Calculations on ThIr2Ge2 [I4/mmm] with DFT-r2SCAN yield a volume of 18.2 Å3/atom.
With DFT-r2SCAN, we obtain for Li5Sc3 [P4/mmm] a net magnetic moment μ of 0.00 μB per atom.
Calculations on demicheleite-(I) (BiIS) with DD-r2SCANH with spin-orbit coupling yield a computed E_g of 1.82 eV. Experiment gives it a band gap of 1.63 eV (band-edge photoluminescence peak at room temperature).
With perturbation theory (r2SCAN), we obtain for Ga2GeI2 [I-4m2] (temperature: 300, bands: hse06, carriers: holes, doping: 19) an ion-clamped dielectric constant passed to AMSET of 7.3.